First-principles data

Compound  Space group  System  experimental value  Functional  V/N [Å3/atom]
C$_2$H$_6$N$_{10}$O$_2$  P$\bar{1}$  -  volume = 8.73 Å³/atom (153 K, diffraction)  HSE06+D3(BJ)  9
SrRu$_2$Ga$_5$  Immm  -  -  PBEsol  18
P$_3$S$_3$O$_2$  I4/mmm  -  -  rev-vdW-DF2  14
V2Cu3Pd3  Fmmm  -  -  HSE06  14
Pt$_2$Ni$_3$B$_2$  C2/m  at 4.5 GPa  -  PBEsol  10
ordered In$_{0.6}$Al$_{0.4}$As  R$\bar{3}$m  -  -  r²SCAN  21
Zr$_2$TiSe$_3$Te$_3$  P3m1  -  -  rev-vdW-DF2  26
Ti$_6$IrPd  Pm$\bar{3}$  -  -  PBEsol  15
Ba2HfNbO6  Fm-3m  -  -  r²SCAN  14
Ga2Al3BAs6  Cm  -1.2% biaxial strain in the (010) plane  -  PBEsol  21
Sc$_3$C$_2$Ge  P6$_3$/mmc  -2.25% biaxial strain in the (11-20) plane  -  r²SCAN  15
LuInPbCl6  P312  -  -  PBEsol  32
Hf$_3$VN  Pm$\bar{3}$m  -  -  PBEsol  16
cadmium hexafluorozirconate (CdZrF$_6$)  P$\bar{3}$1c  -0.5% biaxial strain in the (0001) plane  -  r²SCAN  16
Ag$_3$ClI$_2$  Imm2  -  -  PET-MAD-S 1.6 (machine-learned potential)  32
monoclinic ReS4Se2W2  Cm, no. 8  -  -  r2SCAN+D3(BJ)  19
CaIrIn$_2$  Cmcm  -  -  PET-MAD-S 1.6 (machine-learned potential)  22
CaSr$_2$PdO$_5$  Immm  -  -  r²SCAN  14
iron(III) oxychloride (FeOCl)  P2/c  -  FeOCl (Pmmn): volume = 16.47 Å³/atom (diffraction)  r2SCAN+rVV10  16
CF$_5$NS$_2$  P$\bar{1}$  -  volume = 15.72 Å³/atom (diffraction)  PBEsol+D3  13
Co$_4$CuSe$_8$  F$\bar{4}$3m  +1% biaxial strain in the (111) plane  -  PBEsol  18
Ga2AlP3  Cm  -  -  GFN1-xTB (tight binding)  22
Zn3N2  P-3m1  -  -  PBEsol  11
Ti$_5$C$_4$  I4/m  -  -  MACE-MPA-0 (machine-learned potential)  11